SnGeSi2O8 (Cmm2), -1.6% biaxial strain in the (100) plane by DFT-PBEsol -> electron band mass 0.33 m0
ordered Sn₀.₂₅Si₀.₇₅O₂ (C2/m, monoclinic) by HSEsol -> calculated lowest direct band-gap energy E_dir 4.932 eV
NiMn₃ (Pm3̄m, cubic) by MACE-MPA-0 (machine-learned potential) -> minimum optical phonon frequency ω_min at the Γ point (imaginary modes negative) 167.8 cm-1
monoclinic AlGaO₃, under biaxial strain of -0.75% in the (001) plane by PBE0@PBE -> calculated lowest direct band-gap energy E_dir 6.231 eV [experimental value: AlGaO3 (alloy, R-3c): band gap = 6.45 eV (film, XPS energy-loss onset)]
LaLuO3 (P3m1) by DFT-PBE -> formation energy per atom -3.48 eV/atom
HfZrSnO6 (P3m1) by DFT-PBEsol -> electron band mass 0.70 m0
NiPtFe₂ (Pmmm, orthorhombic) by MACE-MPA-0 (machine-learned potential) -> volume per atom 12.9 Å³/atom
ordered Zr₀.₅Ti₀.₅O₂ (P4/mmm, tetragonal) by rigid-ion Morse (force field) -> volume per atom 10.5 Å³/atom